Computed values

Q: What does r2SCAN+rVV10 give for gallium at the silicon position (next to 1 Hf, 3 Ni, 1 Si and 4 Zr) in Ni2ZrHf2Si3 (C2/m) (16.7% Ga doping)?
A: The electronic density of states near the Fermi level (within about 0.4 eV) is 0.556 states/eV per atom.

In experiments on Ni0.5Pt0.5 (alloy, Fm-3m), the ordered moment is 0.28 μB (for Ni, magnetic diffuse neutron scattering).
Task: estimate the vdW-DF-cx result for L10 PtNi (P4/mmm).
Answer: electronic density of states near the Fermi level (within about 0.4 eV) 1.554 states/eV per atom, spin polarisation near the Fermi level -32.05 % and highest spin magnetic moment among all atomic sites 0.694 μB